| formula | symmetry | system | theory | result | experiment |
|---|---|---|---|---|---|
| HfSiO4 | R-3m, No. 166 | biaxially strained by -1.5% in the (0001) plane | PBE | lattice parameter along the a axis 5.756 Å; lattice constant c 28.89 Å; density ρ 3.252 g/cm³; average nearest-neighbor distance 1.700 Å; min. O–1NN distance 1.620 Å; longest O bond length in the first coordination shell 1.950 Å | unstrained HfSiO4 (zircon type (hafnon), I41/amd): density 6.97 g/cm³ (synthetic) |
| monoclinic AlNbO4 | - | - | PBEsol | lattice parameter along the a axis 12.15 Å; unit-cell parameter b 3.765 Å; lattice constant c 6.471 Å; density ρ 4.333 g/cm³; average nearest-neighbor distance 1.861 Å; lattice angle β of the conventional cell 107.8 deg | a = 12.156, b = 3.735, c = 6.489 Å (X-ray powder diffraction, on the paper's own axes) |
| TiV2Ni9 | R-3m, No. 166 | - | PBE | lattice parameter along the a axis 5.027 Å; lattice constant c 18.67 Å | - |
| La2TiScO6 | P4/mmm, No. 123 | - | PBEsol | lattice parameter along the a axis 3.969 Å; lattice constant c 7.938 Å; density ρ 6.197 g/cm³; average nearest-neighbor distance 2.132 Å | - |
| Hf2Mo2CN | Cmmm | - | PBEsol | lattice parameter along the a axis 6.973 Å; unit-cell parameter b 7.599 Å; lattice constant c 3.111 Å; density ρ 11.58 g/cm³; average nearest-neighbor distance 2.126 Å; min. Mo–1NN distance 2.084 Å | - |
| ZrVSe2Te2 | - | sheet | LDA | lattice parameter along the a axis 3.564 Å; unit-cell parameter b 6.209 Å; average nearest-neighbor distance 2.577 Å; thickness between the outermost atoms 3.441 Å | - |
| Hf2Pt2Se3S5 | - | 2D slab | PBEsol | lattice parameter along the a axis 3.620 Å; unit-cell parameter b 11.99 Å; average nearest-neighbor distance 2.473 Å; thickness between the outermost atoms 3.153 Å; min. Se–1NN distance 2.470 Å; longest Se bond length in the first coordination shell 2.670 Å | - |
| Cu3CoNi2P3 | Amm2, No. 38 | biaxially strained by -1% in the (010) plane | PBE | lattice parameter along the a axis 3.493 Å; unit-cell parameter b 10.38 Å; lattice constant c 5.852 Å; density ρ 7.200 g/cm³; average nearest-neighbor distance 2.293 Å; min. P–1NN distance 2.209 Å | - |
| Hf2Nb2Mo2C5 | Cm, No. 8 | biaxially strained by -0.8% in the (001) plane | r²SCAN | lattice parameter along the a axis 5.498 Å; unit-cell parameter b 9.309 Å; lattice constant c 5.556 Å; density ρ 9.887 g/cm³; average nearest-neighbor distance 2.120 Å; min. Nb–1NN distance 2.099 Å | - |
| VSnS4 | P2/m, No. 10 | uniaxial [001] strain of +1.6% | PBE+D3(BJ) | lattice parameter along the a axis 5.385 Å; unit-cell parameter b 3.429 Å; lattice constant c 6.369 Å; density ρ 4.207 g/cm³; average nearest-neighbor distance 2.412 Å; min. V–1NN distance 2.375 Å | - |
| ordered AlP0.5Sb0.5 | R3m, No. 160 | under 2 GPa pressure | PBEsol | lattice parameter along the a axis 4.065 Å; lattice constant c 20.07 Å; density ρ 3.586 g/cm³; average nearest-neighbor distance 2.428 Å; avg. NN distance at the Al site (4 neighbors) 2.501 Å | - |
| B6P | R-3m, No. 166 | uniaxial [0001] strain of +0.5% | PBE | lattice parameter along the a axis 5.989 Å; lattice constant c 11.91 Å; density ρ 2.581 g/cm³; average nearest-neighbor distance 1.771 Å; min. B–1NN distance 1.745 Å; longest B bond length in the first coordination shell 1.916 Å | unstrained B6P (R-3m): a = 5.989, c = 11.859 Å (powder X-ray diffraction); unstrained B6P (rhombohedral, R-3m): density 2.6 g/cm³ |
| Ni2AgSn | Fm-3m, No. 225 | - | PBEsol | lattice parameter along the a axis 6.087 Å; density ρ 10.13 g/cm³; average nearest-neighbor distance 2.636 Å; min. Ag–1NN distance 2.636 Å; longest Ag bond length in the first coordination shell 2.636 Å | - |
| Rb3TiF7 | P4/mbm, No. 127 | biaxially strained by -0.5% in the (001) plane | PBE | lattice parameter along the a axis 8.256 Å; lattice constant c 6.068 Å; density ρ 3.511 g/cm³; average nearest-neighbor distance 2.264 Å; min. Rb–1NN distance 2.824 Å; longest Rb bond length in the first coordination shell 3.096 Å | unstrained Rb3TiF7 (K3SiF7 type, P4/mbm): a = 8.202, c = 5.979 Å; unstrained Rb3TiF7 (phase not stated): density 3.63 g/cm³ |
| Sr2HfNbO6 | P4/mmm | at 5 GPa | PBEsol | lattice parameter along the a axis 4.021 Å; lattice constant c 8.066 Å; density ρ 6.908 g/cm³; average nearest-neighbor distance 2.172 Å; avg. NN distance at the Nb site (6 neighbors) 2.005 Å | - |
| WSe2 | - | 2D slab | LDA | lattice parameter along the a axis 3.226 Å; unit-cell parameter b 5.833 Å; average nearest-neighbor distance 2.518 Å; thickness between the outermost atoms 3.741 Å | - |
| CaBe2As2 | P-3m1, No. 164 | uniaxial [0001] strain of -2% | r²SCAN | lattice parameter along the a axis 3.893 Å; lattice constant c 6.663 Å; density ρ 3.948 g/cm³; average nearest-neighbor distance 2.426 Å; min. Ca–1NN distance 2.918 Å; longest Ca bond length in the first coordination shell 2.918 Å | unstrained CaBe2As2 (P-3m1): a = 3.876 Å (Guinier powder X-ray diffraction) |
| CSi3 | P-4m2, No. 115 | - | PBE | lattice parameter along the a axis 3.440 Å; lattice constant c 5.029 Å; density ρ 2.687 g/cm³; average nearest-neighbor distance 2.068 Å; min. Si–1NN distance 1.997 Å; longest Si bond length in the first coordination shell 2.282 Å | - |
| LiSi2N3 | Cmc2_1, No. 36 | - | PBEsol | lattice parameter along the a axis 9.230 Å; unit-cell parameter b 5.293 Å; lattice constant c 4.782 Å; density ρ 2.989 g/cm³; average nearest-neighbor distance 1.773 Å | a = 9.213, b = 5.298, c = 4.78 Å (293 K, powder XRD, on the paper's own axes) |
| PbBi2Sb2Te7 | P3m1, No. 156 | - | rev-vdW-DF2 | lattice parameter along the a axis 4.409 Å; lattice constant c 24.07 Å; density ρ 7.220 g/cm³; average nearest-neighbor distance 3.115 Å | - |
| BaSrZr2O6 | P4/mmm | - | PBE | lattice parameter along the a axis 4.205 Å; lattice constant c 8.410 Å; density ρ 5.621 g/cm³; average nearest-neighbor distance 2.267 Å; min. Ba–1NN distance 2.974 Å; longest Ba bond length in the first coordination shell 3.015 Å | - |
| Pb2SnTiO6 | P4mm, No. 99 | biaxially strained by -3% in the (001) plane | PBE | lattice parameter along the a axis 5.499 Å; lattice constant c 4.881 Å; density ρ 7.617 g/cm³; average nearest-neighbor distance 2.039 Å; min. Ti–1NN distance 1.735 Å; longest Ti bond length in the first coordination shell 1.735 Å | - |
| In5N2As3 | R3m | +0.8% uniaxial strain along [0001] | r²SCAN | lattice parameter along the a axis 3.977 Å; lattice constant c 50.35 Å; density ρ 5.972 g/cm³; average nearest-neighbor distance 2.364 Å; min. In–1NN distance 2.164 Å; longest In bond length in the first coordination shell 2.664 Å | - |
| Ge2SbScTe5 | P3m1 | +3.6% biaxial strain in the (0001) plane | rVV10 | lattice parameter along the a axis 4.420 Å; lattice constant c 16.69 Å; density ρ 5.586 g/cm³; average nearest-neighbor distance 2.992 Å; min. Te–1NN distance 2.951 Å; longest Te bond length in the first coordination shell 3.214 Å | - |